DFT results

HSE06+D3 run on FeC6Sn2N6 (No. 147) finished: mean atomic volume = 16.6 Å³/atom
r²SCAN run on ScPd2Ga (No. 194) finished: mean atomic volume = 17.0 Å³/atom; vs expt.: ScPd2Ga (Fm-3m): volume 15.97 Å³/atom (diffraction)
PBEsol run on La3Cu (No. 44) finished: mean atomic volume = 28.2 Å³/atom
PBEsol run on IrAg2NiAl4 (No. 42) finished: mean atomic volume = 14.1 Å³/atom
SG4 run on CeCoIrB2C (No. 22) finished: mean atomic volume = 11.6 Å³/atom
r2SCAN+rVV10 run on TaCo5 (No. 65) finished: mean atomic volume = 11.5 Å³/atom
PBEsol run on BiSbAsP (No. 1) finished: mean atomic volume = 25.1 Å³/atom
PET-MAD-S 1.6 (machine-learned potential) run on Ti5Si2N3 (No. 71) finished: mean atomic volume = 12.1 Å³/atom
SevenNet-0 (machine-learned potential) run on Pd7ZnSb2As2 (I4/mmm) finished: mean atomic volume = 19.3 Å³/atom
r²SCAN run on Lu6IrTe2 (No. 189) finished: mean atomic volume = 24.9 Å³/atom
PET-OMat-S (machine-learned potential) run on Cd3SnSe4 (No. 121) finished: mean atomic volume = 32.1 Å³/atom
PET-OMat-S (machine-learned potential) run on V4CoRu3 (Im-3m) finished: mean atomic volume = 13.3 Å³/atom
r2SCAN+SOC run on TiV2WN2 (No. 44) finished: mean atomic volume = 11.4 Å³/atom
MACE-MPA-0 (machine-learned potential) run on TiTa (No. 129) (remark: doubtful: it relaxed to a cell whose proportions differ from the given one's by over 8%) finished: mean atomic volume = 17.6 Å³/atom
PET-OMAD-S (machine-learned potential) run on BaCuSi (No. 129) finished: mean atomic volume = 27.8 Å³/atom
r²SCAN run on Ni3AuC (R-3m) (remark: doubtful) finished: mean atomic volume = 11.1 Å³/atom